compound & space group & system & method & volume [Å³ per atom] & observed \\
\hline
hexagonal MoGe₂ & P6₂22 & +0.75% biaxial strain parallel to (0001) & PET-OMAD-S (machine-learned potential) & 14.9 & unstrained MoGe2 (Pnma): volume = 15.65 Å³/atom (diffraction) \\
In3GaTe2Se2 & R3m & +2.4% biaxial strain in the (0001) plane & rev-vdW-DF2 & 32.5 & - \\
cinnabar (HgS) & - & pressure: 2 GPa & rev-vdW-DF2 & 22.6 & HgS (P3221) at ambient pressure: volume = 23.55 Å³/atom (diffraction) \\
Ir2Pd2CoNi3Si4 & Pmm2 & - & r2SCAN meta-GGA & 12.3 & - \\
orthorhombic CaKClBr₂ & Cmcm & - & DFT-LDA & 27.8 & - \\
C2Cl4N3P & Cmcm & +1.5% biaxial strain in the (010) plane & rVV10 & 19.4 & - \\
hexagonal Ni₃PtSi₂ & P6̄m2 & - & MS0 & 11.7 & - \\
triclinic C₃₂H₃₀O₈S₂ & P1̄ & pressure: 1.5 GPa & PET-OMAD-S+D3(BJ) (machine-learned potential) & 8.4 & C32H30O8S2 (P-1) at ambient pressure: volume = 9.78 Å³/atom (100 K, diffraction) \\